Computed values

Ba4ZnO in Cmcm, (100) surface by r²SCAN → work function 2.28 eV
Ni4SmSb2 in I4/mcm, #140 by r²SCAN → bulk modulus 141 GPa
MnFe2Ge in P21/m, #11 by r²SCAN → net magnetic moment 2.14 μB per atom [experimental value: MnFe2Ge (alloy, P63/mmc): saturation moment per atom = 1.375 μB (saturation magnetization)]
SnBe2SiP4 in I-4, #82, (110) surface by r²SCAN → surface energy 1.08 J/m²
TmLu3Al8 in Pmmm by r²SCAN → shear modulus 72 GPa, Young's modulus 168 GPa
LaPS4 in I41/acd, #142 by HSE06 → calculated least direct gap 3.51 eV, calculated band gap with spin-orbit coupling 3.51 eV
alpha-MoO3·H2O by r²SCAN → volume 11.3 Å³ per atom
Co8Se3S13 in P1, #1 by r²SCAN → density 5.32 g/cm³, energy above competing phases 16 meV/atom, cohesive energy 3.91 eV/atom, states at Fermi level 0.29 per eV per atom
Sn4GaMg2Cu9Te16 in P-42m, #111, H at an interstitial site by r²SCAN+rVV10 → binding energy of one added H atom -0.61 eV, volume that one added H atom takes up -4.9 Å³, change of the cell's net moment with one H atom added 0.00 μB
ThLaB4C2 in R-3m, #166, (0001) surface by r²SCAN → surface energy 1.43 J/m²
Ni2Hf3Ge3 in Cmcm, #63 by r²SCAN → shear modulus 86 GPa, Young's modulus 221 GPa
CF-type monocalcium aluminate by PBE0 → calculated least direct gap 7.52 eV, density 4.00 g/cm³, energy above competing phases 43 meV/atom [experimental value: CaAl2O4 (monoclinic, P21/c): density = 2.98 g/cm³ (298 K)]
PdHf10C8S4 in P2/m, #10, (001) surface by r²SCAN → work function 5.76 eV
Bi2Ag3K3 in R-3m, #166 by HSE06 → calculated least direct gap 1.59 eV
GaZn9Mg2Se12 in Pm, #6 by HSEsol → calculated band gap with spin-orbit coupling 0.78 eV, density 4.94 g/cm³, energy above competing phases 62 meV/atom
AuY3O6 in C2/m, #12 by r²SCAN → volume 14.3 Å³ per atom